Simulation summary

We ran PBE on a thin (001)-oriented layer of Ru2Al3 (about 7 Å thick) and found that its unit-cell parameter a is 3.105 Å, its average nearest-neighbor distance ⟨d_NN⟩ is 2.536 Å and its thickness between the outermost atoms is 5.474 Å. We ran PBE+rVV10L on the (10-10) surface of wurtzite AlN [P63mc] (8.1 Å film) and found that its computed E_g is 2.44 eV. In the lab, bulk AlN (2H, P63mc) shows a band gap of 6.2 eV (direct). When Sc substituting for W in WMoSe4 [P-3m1] (1 in 6) is calculated with PBE+D3(BJ) (remark: doubtful), the net spin magnetization integrated over the cell is 0.228 μ_B and the maximum site-projected spin moment is 0.043 μ_B. When the (10-11) surface of trigonal Te [P3121] (14.8 Å film) is calculated with r2SCAN (remark: doubtful: it includes the strain energy of another functional's geometry), the surface formation energy is 0.44 J/m^2. We ran r2SCAN on hcp Hf(10-10) [P63/mmc] (16.6 Å film) and found that its vacuum work function is 3.90 eV. In the lab, Hf (P63/mmc) shows a work function of 3.53 eV (thermal work function, thermionic). When Ge substituting for C (next to 3 Ti and 3 Zr) in TiZrCN [R3m] (1 in 8) is calculated with r2SCAN, the electronic DOS in a window of about ±0.4 eV centered on the Fermi energy is 0.342 states/eV per atom. We ran PBE on the (100) surface of PdAu3 [C2/m] (4.7 Å film) and found that its average nearest-neighbor distance ⟨d_NN⟩ is 2.845 Å, its slab thickness between the outermost nuclei is 2.551 Å and its shortest interatomic contact is 2.832 Å. We ran PBE+D3(BJ) on a 2D sheet of Zr2TiSSe5 [Cm] (1 layer) and found that its E_f is -1.19 eV atom⁻¹. We ran HSE06 on FeSi-type RuSi(001) [P213] (9.4 Å film) and found that its computed E_g is 0.00 eV. Measurements on bulk RuSi (P213) find a band gap of 0.26 eV (electrical transport). When a neutral Ga-on-In antisite (site 1 of 2) in In2Ga3AlAs6 [P3m1] (36-atom cell) is calculated with PBEsol, the computed highest occupied to lowest unoccupied eigenvalue gap is 0.000 eV. When Eu3Zn6As5P [P31m] is calculated with PBEsol, the computed E_g is 0.00 eV. When Nb_Sn^{0} in Nb2CSn MAX phase (32-atom cell, from the pure elements) is calculated with r2SCAN+rVV10 (remark: doubtful: it includes the strain energy of another functional's geometry), the E_form is 0.59 eV.